{"formula": "Ru2Co3NiAl6", "sg": "Pmmm", "case": "Ni_Al^{0} defect (next to 6 Al, 4 Co, 2 Ni and 2 Ru), relative to the pure elements, supercell of 24 atoms", "xc": "GGA-PBEsol", "energy of formation [eV]": 1.8}
{"formula": "PS2", "sg": "P-3m1", "xc": "HSE06+D3(BJ)", "theoretical band gap [eV]": 0.0}
{"formula": "TiSnSe4", "sg": "C2/m", "xc": "rVV10", "density of states within about 0.4 eV of the Fermi energy [states/eV per atom]": 0.432}
{"formula": "CaYAgS3", "sg": "P21/m", "case": "(010) surface, 7.8 Å thick film", "xc": "HLE17", "CBM depth below vacuum [eV]": 3.9}
{"formula": "Pt2CuAl", "sg": "P4/mmm", "xc": "SG4", "density of states within about 0.4 eV of the Fermi energy [states/eV per atom]": 0.217}
{"formula": "RbNa4I5", "sg": "C2/m", "case": "(010) surface, 9.3 Å film", "xc": "HSE", "CBM depth below vacuum [eV]": 2.0}
{"formula": "Pb5STe4", "sg": "C2/m", "case": "(010) surface, 9.0 Å thick film", "xc": "GGA-PBEsol", "IP [eV]": 4.6}
{"formula": "TiSn2S2Te3Se", "sg": "Cm", "xc": "rev-vdW-DF2", "density of states within about 0.4 eV of the Fermi energy [states/eV per atom]": 0.339, "ΔE_mix vs. C2/m TiSn2S2Se4 and C2/m TiSn2S2Te4 [meV per atom]": -13.36}
{"formula": "InNiSn", "sg": "F-43m", "case": "Sn_In^{0} defect, 24-atom host supercell", "xc": "r²SCAN", "density of states within about 0.4 eV of the Fermi energy [states/eV per atom]": 0.358}
{"formula": "NiAsS", "sg": "Pca21", "case": "(100) surface, 8.4 Å film", "xc": "HSE", "density of states within about 0.2 eV of the Fermi energy [states/eV per atom]": 0.322}
{"formula": "La3NbBi5", "sg": "P63/mcm", "xc": "vdW-DF2", "remark": "doubtful: it includes the strain energy of another functional's geometry", "formation enthalpy [eV per atom]": -0.5}
{"formula": "NiAgF2", "sg": "R-3m", "xc": "HSE", "net spin moment [μB/atom]": 0.5}
{"formula": "CsCu4S3", "sg": "P4/mmm", "case": "Mn substituting for Cu, 1 in 16", "xc": "r²SCAN", "substitution energy [eV]": -1.4}
{"formula": "B1 zinc oxide", "case": "(110) surface, 6.0 Å thick film", "xc": "GGA-PBEsol", "CBM depth below vacuum [eV]": 5.2, "measured": "ZnO (P63mc): electron affinity 4.17 eV"}
{"formula": "Mo5Ag", "sg": "C2/m", "case": "Ag_Mo^{0} defect (site 3 of 3), supercell size: 36 atoms, chemical potential limit: Ag-rich", "xc": "r2SCAN+SOC", "remark": "doubtful: it includes the strain energy of another functional's geometry", "energy of formation [eV]": 1.3}
{"formula": "Cr5Mn", "sg": "C2/m", "case": "(100) surface, 12.6 Å film", "xc": "GGA-PBEsol", "remark": "doubtful", "density of states within about 0.2 eV of the Fermi energy [states/eV per atom]": 0.945, "spin polarization near the Fermi level [%]": 13.36, "largest local magnetic moment (spin contribution) [Bohr magnetons]": 2.294}
{"formula": "In3GaAl2P6", "sg": "Pm", "xc": "RS-DDH", "theoretical largest spacing between adjacent energy levels near the Fermi level [eV]": 2.093, "theoretical highest occupied to lowest unoccupied eigenvalue gap [eV]": 2.093}
{"formula": "ZrTiSnS6", "sg": "R3", "xc": "HISS", "theoretical lowest direct bandgap [eV]": 1.968, "mh* (harmonic average over directions) [m_e]": 0.670}
{"formula": "cesium bromodiiodide (CsI2Br)", "sg": "Pnma", "case": "(001) surface, 9.7 Å thick film", "xc": "r²SCAN", "CBM depth below vacuum [eV]": 4.0}
{"formula": "Ag2TeI4", "sg": "I4/m", "case": "(101) surface, 11.0 Å thick film", "xc": "HSEsol", "theoretical lowest direct bandgap [eV]": 2.476}
{"formula": "Pb5S4Te", "sg": "Immm", "case": "(100) surface, 8.5 Å thick film", "xc": "PET-OMAD-S (machine-learned potential)", "E_surf [J/m2]": 0.3}
{"formula": "Y3Sc2InN6", "sg": "C2/m", "case": "(100) surface, 5.0 Å thick film", "xc": "DFT-LDA", "remark": "doubtful", "work function φ [eV]": 3.4}
{"formula": "MgCuSnS4", "sg": "Imma", "case": "Bi_Mg defect, substitution level 1/4", "xc": "r²SCAN", "substitution energy [eV]": 1.6}
{"formula": "manganese (Mn)", "sg": "Cmcm", "xc": "optB86b-vdW", "density of states within about 0.2 eV of the Fermi energy [states/eV per atom]": 1.261}
{"formula": "SrAu6Si", "sg": "R-3m", "case": "(10-10) surface, 7.7 Å film", "xc": "GGA-PBEsol", "work function φ [eV]": 4.4}
{"formula": "Mg2RhSi", "sg": "P63/mmc", "case": "(11-20) surface, 10.4 Å thick film", "xc": "GGA-PBEsol", "E_surf [J/m2]": 1.4}
{"formula": "CaCu2O3", "sg": "Pmmn", "case": "Cr_Ca defect, substitution level 1/8", "xc": "r²SCAN", "remark": "doubtful: the cells may be in different spin or electronic states, so their differences needn't come from the stated change", "density of states within about 0.4 eV of the Fermi energy [states/eV per atom]": 0.265}
{"formula": "Ga2Al2PSb2As", "sg": "Pmm2", "xc": "GGA-PBEsol", "Voigt–Reuss–Hill shear modulus [GPa]": 35.67, "E_VRH [GPa]": 90.08, "largest normal-mode wavenumber at the simulation cell's Brillouin-zone center [cm⁻¹]": 394.2, "ΔE_mix vs. Pmm2 Ga2Al2PAs3 and Pmm2 Ga2Al2PSb3 [meV per atom]": 26.07, "VRH Poisson's ratio": 0.262, "HV (empirical estimate) [GPa]": 5.387}
{"formula": "ScOsGe", "sg": "P-62m", "xc": "r²SCAN", "cell length a [angstrom]": 6.968, "length of lattice vector c [angstrom]": 3.437, "mass density [g/cm³]": 10.61, "average nearest-neighbor distance [angstrom]": 2.597, "minimum interatomic distance [angstrom]": 2.474, "measured": "a = 6.928 Å"}
{"formula": "Cd5Zn2Se3Te4", "sg": "P1", "case": "Al substituting for Cd (site 5 of 5), 1 in 10", "xc": "HSE", "theoretical largest spacing between adjacent energy levels near the Fermi level [eV]": 1.315, "theoretical highest occupied to lowest unoccupied eigenvalue gap [eV]": 0.000}
{"formula": "Al2CO", "sg": "I-42d", "case": "F substituting for O, 1 in 8", "xc": "DFT-LDA", "remark": "doubtful: it includes the strain energy of another functional's geometry", "substitution energy [eV]": 2.5}
{"formula": "Nb2Ru", "sg": "P-3m1", "case": "(10-10) surface, 7.8 Å thick film", "xc": "AM05", "density of states within about 0.2 eV of the Fermi energy [states/eV per atom]": 1.003}